DFT results

When Al₂As₅GaIn₂ (No. 119) is calculated with evGW@r2SCAN, the computed energy gap is 1.56 eV.

When MgO (R3m) (on the lattice of ZnO) is calculated with HSE, the computed energy gap is 5.25 eV. Experimentally, unstrained MgO (rock salt, Fm-3m) has a band gap of 7.83 eV.

When AlB₂LaO₆ (No. 148) is calculated with HSE12, the computed energy gap is 7.64 eV.

When ZrSiO4 (I-4m2) is calculated with DFT-LDA, the computed energy gap is 3.25 eV. In experiments on ZrSiO4 (body-centred tetragonal, I41/amd), the band gap is 6.5 eV (approximate experimental value).

We ran HSE03 on C₄HfNbV₂ (No. 65) and found that its computed energy gap is 0.00 eV.

We ran r2SCAN+D4 on AgGaO₈Se₂ (No. 12) and found that its computed energy gap is 1.87 eV.

We ran HSE on Ca₂F₂S (No. 164) and found that its computed energy gap is 4.76 eV.

We ran GW (G₀W₀@HSE06) on 1T-tin(IV) selenide (No. 164) ((0001) plane strained biaxially by +1.5%) and found that its computed energy gap is 1.39 eV. Experiment gives unstrained SnSe2 (CdI2 type, P-3m1) a band gap of 0.97 eV (single crystal, 300 K, indirect, forbidden transitions, optical absorption edge).

When Sr4AsBiO (I4mm) (on the lattice of Sr4PBiO) is calculated with mBJ, the computed energy gap is 1.60 eV.

When Ag₂O₂Sr (No. 15) is calculated with r²SCAN (remark: doubtful), the computed energy gap is 1.79 eV.

When wurtzite SiGe (P63mc) (at 1 GPa) is calculated with GGA-PBEsol, the computed energy gap is 0.33 eV. In experiments on Si0.5Ge0.5 (alloy, amorphous), the optical gap is 1.45 eV (film, hydrogenated a-Si,Ge:H, about 50 at.% Ge, glow discharge, Tauc plot).

We ran DD-r2SCANH on Bi₂BrLaO₄ (No. 123) (ε_[100] = -1.6%, uniaxial) and found that its computed energy gap is 2.60 eV.

We ran HSEsol+SOC on BaIn₂ (No. 194) and found that its computed energy gap is 0.00 eV.

We ran GLLB-SC on AlB₂N₃ (No. 44) (at p = 10 GPa) and found that its computed energy gap is 5.35 eV.

When MoIr3 (P63/mmc) is calculated with vdW-DF-C09, the computed energy gap is 0.00 eV.

We ran HSE on GeSe₂SiTh₂ (No. 71) and found that its computed energy gap is 0.00 eV.